Simulation summary

## CoPt in P-3m1, +0.5% biaxial strain in the (0001) plane
PBEsol results
average volume per atom: 13.1 A^3/atom
experimental value: unstrained CoPt (P4/mmm): volume = 13.34 Å³/atom (diffraction)

## NaCl-type tin(II) selenide
LDA results
ΔEf: -0.44 eV/atom
experimental value: SnSe (Pnma): formation enthalpy = -88.7 kJ/mol (298.15 K)

## Ni3P2 in P-4m2
r2SCAN+rVV10 results
ΔEf: -0.41 eV/atom

## IrTa2 in No. 139
M06-SX results
calculated bandgap energy: 0.00 eV